Simulation summary

Compound, Symmetry, System, Theory, Volume [Å³ per atom], lab value
InAlN2, P-4m2, pressure: 2 GPa, r2SCAN, 12.6, -
Al2TaC2, Immm, pressure: 4.5 GPa, PET-OMAD-S (machine-learned potential), 11.5, -
CdScPS, R3m, -, SCAN, 25.4, -
RhAlCu2, Pmm2, "(001) biaxial strain, ε = -3%", SevenNet-0 (machine-learned potential), 13.1, -
Sc2S2Te, Immm, -, rev-vdW-DF2, 24.7, -
Fe2WCSn, P4/mmm, -, PET-OMat-S (machine-learned potential), 13.1, -
BaAg2SiSe2Te2, Fmm2, +1% axial strain in the [001] direction, HSE06, 29.5, -
kesterite-type copper zinc tin sulphide, -, -, r2SCAN, 19.8, "volume 20.02 Å³/atom (293 K, diffraction)"
MoWGe2Si2, C2/m, pressure: 2.5 GPa, SevenNet-0 (machine-learned potential), 14.4, -
LiNCO, R3m, -, optB88-vdW, 10.9, -
Pb4SSe3, R-3m, -, PET-MAD-S 1.6 (machine-learned potential), 28.9, -
BaSr3Cd4Bi4S2, Amm2, -, r2SCAN, 32.2, -
MnPtCoSn, F-43m, -, r2SCAN, 15.4, -
Cs2MoBr5I, I4mm, "(001) biaxial strain, ε = -0.75%", MACE-MPA-0 (machine-learned potential), 38.7, -
copper thiochromite, I4_1/amd, "(001) biaxial strain, ε = -2%", PBEsol, 15.9, unstrained CuCr2S4 (Fd-3m): volume 16.91 Å³/atom (diffraction)
NaErTe2, R-3m, -, PBEsol, 30.5, -
BaSb3, P2_1/c, "(001) biaxial strain, ε = -1.2%", r2SCAN, 36.9, -
Ag4TeS5, I4/m, -, CHGNet 0.3.0 (machine-learned potential), 20.3, -
Mn2Pd3Ni3, Pmmm, -, PBEsol, 12.6, -
Sc2InGa2N5, P-1, "P-1 configuration, 44% heteroatomic pairs", PET-OMAD-S (machine-learned potential), 10.8, -
ZrTaRu2, P4/mmm, -1.2% axial strain in the [100] direction, r2SCAN, 16.4, -
elemental nitrogen, C2/c, pressure: 2 GPa, PET-MAD-S 1.6+D3(BJ) (machine-learned potential), 16.5, -
La6Sb3PSe2, C2/m, -, r2SCAN, 31.7, -
Hf2In2C, R-3m, "(0001) biaxial strain, ε = +3%", PET-OMat-S (machine-learned potential), 20.7, -
Ru2N, I41/amd, -, PBEsol+SOC, 11.1, -
Sn4Si3, R3m, -, PET-OMat-S (machine-learned potential), 29.1, -
CuAg4, Immm, -, optPBE-vdW, 16.9, -
PuGa3, Pm-3m, -, PET-OMat-S (machine-learned potential), 19.6, -
BaSrScHfO6, F-43m, -, PBEsol, 14.1, -
GeSi7, Cm, +0.8% biaxial strain in the (010) plane, Tersoff (force field), 20.6, -
Mn4AuC2As, P-6m2, -, BEEF-vdW, 11.8, -
Mo2STe3, P3m1, "(0001) biaxial strain, ε = +1%", LDA, 22.6, -